When an isolated neutral Cd–Te atom pair (lowest-energy electronic solution found, interaction potential in units of the bare nucleus–nucleus Coulomb energy) is calculated with scalar-relativistic r²SCAN (remark: not checked against measurements), the V(r)/[Z₁Z₂e²/(4πε₀r)] at a separation of 0.8 Å is 0.0157, the V(r)/[Z₁Z₂e²/(4πε₀r)] at a separation of 0.9 Å is 0.0113, the V(r)/[Z₁Z₂e²/(4πε₀r)] at a separation of 1 Å is 0.00798, the V(r)/[Z₁Z₂e²/(4πε₀r)] at a separation of 1.1 Å is 0.00556, the V(r)/[Z₁Z₂e²/(4πε₀r)] at a separation of 1.2 Å is 0.00387 and the V(r)/[Z₁Z₂e²/(4πε₀r)] at a separation of 1.3 Å is 0.00269.

We ran optB88-vdW//rev-vdW-DF2 on the CHCHCCH + O → CHCCHC + OH reaction with all species adsorbed on Ir(211) (remark: not checked against measurements) and found that its reaction energy relative to isolated adsorbed species, without coadsorbate interactions is 0.29 eV.

When Ga-substituted wurtzite AlN (83.3% cation-site substitution) (zero pressure, single Ga₄₀Al₈N₄₈ SQS realization, uniform (no nucleation or domain walls) switching through the layered hexagonal structure) is calculated with DFT (r2SCAN) (remark: not checked against measurements), the polarization switching barrier is 469.8 meV per formula unit and the ΔE between final and initial polarization states, E_final − E_initial, with dopants kept on their original sites is 0.0 meV per formula unit.

When the reaction Ge-S + HF → Ge-F + H-S of one molecule with one Ge-S bond in vitreous GeS₂ (at the saddle point for breaking one 2.25 Å bond between the attacked Ge (bonded to 4 S) and the leaving S (bonded to 2 Ge, bond angle 104°), selected for its low transition state) is calculated with r²SCAN+rVV10 (remark: a learned potential made the glass; other bonds change too; the highest of 2 saddles; a higher saddle may lie on the way), the attacked-Ge Bader charge is 1.34 e, the Bader effective charge of the departing S atom is -0.72 e, the QTAIM charge of the molecule's F atom is -0.80 e and the net atomic charge of the transferred H from Bader analysis is 0.72 e.

We ran hybrid DFT (HSE06) on interstitial H near the a-HfO₂/a-Al₂O₃ interface (distance to interface 2 = 1.4 Å, in a-Al₂O₃, CN(O) = 1 at q = +1, CN(Hf) = 2 at q = -1) (remark: one site in one model; a metastable level; the H stays a proton, with its electrons on the stack's own atoms; this method missed its lab check) and found that its (+1/0) charge transition level above the a-HfO₂ VBM is 4.58 eV, its thermodynamic transition level (+1/0), energy below the conduction band minimum of amorphous HfO₂ is 0.97 eV, its (+1/0) charge transition level above the a-Al₂O₃ VBM is 4.39 eV and its thermodynamic transition level (+1/0), energy below the conduction band minimum of amorphous Al₂O₃ is 1.04 eV.

When the etch step (*O)2SiF2 + H2S(g) → (*O)SiF2(SH) + *OH (H2S breaking the Si-O back bond; once the site has reacted with 1 HF) on α-cristobalite SiO₂(101) at a single-silanol coverage of 4.9 groups/nm² (lateral cell size: 1.63 nm²) is calculated with transition-state theory on HSE06-D3(BJ)//r²SCAN+rVV10 (remark: r2SCAN+rVV10 missed its lab check on barriers; a higher saddle may lie on the way), the log10(r/s⁻¹) for barrier crossing per vacant site from the gas at 1 Torr and 25 °C is -20.1, the log10(r/s⁻¹) for barrier crossing per vacant site from the gas at 1 Torr and 250 °C is -10.8, the log10(r/s⁻¹) for barrier crossing per vacant site from the gas at 1 Torr and 600 °C is -5.7, the common logarithm of the rate coefficient in s⁻¹ for crossing the barrier from the adsorbed state at 25 °C is -17.7, the common logarithm of the rate coefficient in s⁻¹ for crossing the barrier from the adsorbed state at 250 °C is -5.2 and the common logarithm of the rate coefficient in s⁻¹ for crossing the barrier from the adsorbed state at 600 °C is 1.4.

We ran r²SCAN+rVV10 on the reaction C2H2(g) → C2H2* (addition to dangling bonds; one C atom bonds to each site) at two neighbouring rebonded atoms at a step's foot (bare Si and bare Si) on otherwise H-covered Si(001)-2×1 with rebonded SB steps (4.73 nm² cell) (remark: not checked against measurements; one of the step's bonds has already formed) and found that its adsorption energy before reaction (negative if bound) is -1.03 eV.

We ran optB88-vdW on rev-vdW-DF2 geometries on an ordered monolayer of the thiol C6H6S (R-SH → RS* + ½ H2, R = phenyl) on clean Cu(100) single-crystal surface (molecular coverage 5.26 nm⁻², 2 per periodic cell) (remark: not checked against measurements; noisy by about 0.05 eV) and found that its work function Φ of the uncoated substrate is 4.83 eV.

When NiSi (Pmmn) is measured, a = 3.027 Å (powder XRD, on the paper's own axes). When NiSi (Pmmn) (with the a axis shorter than b) is calculated with DFT-PBEsol, the unit-cell parameter a is 2.9514 angstrom, the b-axis lattice constant is 3.276 angstrom and the unit-cell parameter c is 4.6738 angstrom.

When the reaction Co(CH3CH(CH2)CH3)(tmeda)Cl* + H* → Co(tmeda)Cl* + CH3CH(CH3)CH3* on Al/Co-terminated CoAl(110) (tmeda: tetramethylethylenediamine) is calculated with optB88-vdW//rev-vdW-DF2 (remark: the same calculation in rev-vdW-DF2 missed its lab check; a bond is so stretched that an adsorbate may be little more than its pieces; the barrier may be far too high, as the path may not begin at the reactant's lowest pose; the path may not begin at the reactant's pose; further bonds break past the saddle), the Ea relative to separately adsorbed reactants is 1.03 eV.

When one CO molecule in Si₃₆O₇₅H₆ model of amorphous SiO₂ with a 1:6 OH-to-Si ratio (at the bottleneck of one simulation cell, centered 2.35 Å from the nearest atom of the unperturbed glass, shortest guest–host contact C···O 2.55 Å) is calculated with r²SCAN+rVV10 (remark: not checked against measurements; the glass is a bond-switching model; one of the path's saddles is unconfirmed, so the barrier may be too low), the Ea for permeation (highest transition state on the easiest route through the glass vs. the free gas) is 0.25 eV, the ETS − E_min for diffusion (TS: highest point of the easiest path through the glass, min: lowest-energy site) is 0.61 eV and the ZPE correction to the activation energy of permeation is 0.05 eV.

When the cleavage of the Si–O bond in Si(OH)₃-OH by aqueous HF (no further explicit waters, etchant at 1 mol/L, associative path) is calculated with ωB97M-V/SMD//B3LYP-D4 (remark: this method missed its lab check), the activation free energy at 25 °C (largest rise from the reactants or any earlier minimum) is 94.2 kJ/mol, the log10(k_Eyring/s⁻¹) per bond at 25 °C with 1 mol/L etchant is -3.7 and the log_10 of the per-bond second-order Eyring rate constant (M⁻¹ s⁻¹) at 25 °C in the dilute limit is -3.7.

We ran optB88-vdW//rev-vdW-DF2 on the reaction (CH3)3CN* → CH3C(CH2)(CH3)N* + H* on Si-terminated tetragonal MoSi2(112) precovered with 16.9 Si per nm² (1.24 nm² cell) (remark: not checked against measurements; the surface itself rearranges; the layer rearranges into a lower form than its reference; the layer has a lower arrangement that the search missed) and found that its reaction energy relative to isolated adsorbed species, without coadsorbate interactions is -0.71 eV.

We ran r²SCAN+rVV10 on a Nb atom (bonded to 5 O) of gaseous pentaethoxoniobium (Nb(OEt)5) (molecule in isolation) and found that its shortest Nb–O bond length is 1.90 angstrom and its longest Nb-O bond distance is 1.93 angstrom.

When tricarbonyl(1,3-cyclohexadiene)ruthenium adsorbed on a full inhibitor layer of butylphosphonic acid (bound by BuPO3H2 → PC4H10O3* + ½ H2; 5.6 per nm²) on TiN(100) (clean surface) (1.78 nm² periodic slab model) is calculated with optB88-vdW//r²SCAN+rVV10 (remark: not checked against measurements; its electronic state is in doubt), the adsorption energy for molecular (undissociated) adsorption, negative if favourable is -0.49 eV.

When anatase TiO₂ co-doped with 2 Sc and 2 Sb on Ti sites per 8 formula units (stress-free P2221 structure, lowest-energy arrangement identified, parent anatase axes, a ≤ b) is calculated with DFT (LDA) (remark: the same calculation in PBEsol on the r2SCAN+rVV10 structure missed its lab check), the ε∞ along a is 5.16, the ion-clamped dielectric constant along b is 5.16 and the clamped-ion dielectric constant in the c direction is 5.11.